We ran r2SCAN shifted to the HSE06 gap on Pb2YTaO6 (space group C2/m, monoclinic) and found that its static refractive index n(0) is 2.34, its ε_inf is 5.48, its refractive index at 589 nm is 2.43, its Δn (long-wavelength limit) is 0.040, its birefringence value (Δn) at λ = 589 nm is 0.054 and its V-number is 19.

When CrHfSnO6 (space group P-31c, trigonal) is calculated with r2SCAN+U shifted to the HSE06 gap, the static refractive index n(0) is 2.33, the ε_inf is 5.44, the refractive index at 589 nm is 2.89, the Δn (long-wavelength limit) is 0.010, the birefringence value (Δn) at λ = 589 nm is 0.290 and the threshold energy for direct absorption of 1 per micrometer is 2.17 eV.

When SrIn4S7 (space group Pmmn, orthorhombic) is calculated with r2SCAN+rVV10 shifted to the HSE06 gap, the static refractive index n(0) is 2.42, the ε_inf is 5.88, the refractive index at 589 nm is 2.59, the Δn (long-wavelength limit) is 0.096, the birefringence value (Δn) at λ = 589 nm is 0.107 and the threshold energy for direct absorption of 1 per micrometer is 2.95 eV.

We ran r2SCAN shifted to the HSE06 gap+SOC on BiCuSnSe3 (space group P21/m, monoclinic) and found that its static refractive index n(0) is 4.77, its ε_inf is 22.7, its refractive index at 589 nm is 4.43, its Δn (long-wavelength limit) is 1.166, its birefringence value (Δn) at λ = 589 nm is 0.476 and its threshold energy for direct absorption of 1 per micrometer is 0.85 eV.

We ran r2SCAN+rVV10 shifted to the HSE06 gap on BiIrF8 (space group P21/m, monoclinic) and found that its static refractive index n(0) is 1.77, its ε_inf is 3.15, its refractive index at 589 nm is 1.84, its Δn (long-wavelength limit) is 0.079, its birefringence value (Δn) at λ = 589 nm is 0.104 and its threshold energy for direct absorption of 1 per micrometer is 2.52 eV.

We ran r2SCAN+rVV10 shifted to the HSE06 gap on BaPt(CN)4·4H2O (space group C2/c) and found that its static refractive index n(0) is 1.88, its ε_inf is 3.53, its Δn (long-wavelength limit) is 0.215, its birefringence value (Δn) at λ = 589 nm is 2.102, its threshold energy for direct absorption of 1 per micrometer is 2.02 eV and its calculated absorption edge offset above Eg is 0.00 eV. When it is measured, the refractive index is 1.6704 (monoclinic, yellow, at 589.6 nm).

When ErAl3C3 (space group P63/mmc) is calculated with r2SCAN shifted to the HSE06 gap, the static refractive index n(0) is 3.01, the ε_inf is 9.06, the refractive index at 589 nm is 3.63, the Δn (long-wavelength limit) is 0.132, the birefringence value (Δn) at λ = 589 nm is 0.377 and the threshold energy for direct absorption of 1 per micrometer is 1.83 eV.

We ran r2SCAN shifted to the HSE06 gap on monoclinic LaTaO4 and found that its static refractive index n(0) is 2.09, its ε_inf is 4.38, its refractive index at 589 nm is 2.14, its Δn (long-wavelength limit) is 0.033, its birefringence value (Δn) at λ = 589 nm is 0.033 and its V-number is 34. Experimentally, it has an electronic permittivity of 4.63 (monoclinic P21/c, ceramic, 300 K, infrared reflectivity fit).